We ran r2SCAN on C (space group Fd-3m) (at 9 GPa) and found that its volume is 5.5 Å³/atom. Experimentally, C (Fd-3m) at ambient pressure has a volume of 5.67 Å³/atom (323 K, diffraction).
We ran PET-OMat-S (machine-learned potential) on CaTi2S4 (space group C2/m) and found that its volume is 20.4 Å³/atom.
We ran PBE+U on LaV4Ag3O12 (space group C2/m) and found that its volume is 11.3 Å³/atom.
When Ba2TiVO6 (space group P4/mmm) (uniaxial [001] strain of +3%) is calculated with r2SCAN, the volume is 12.7 Å³/atom.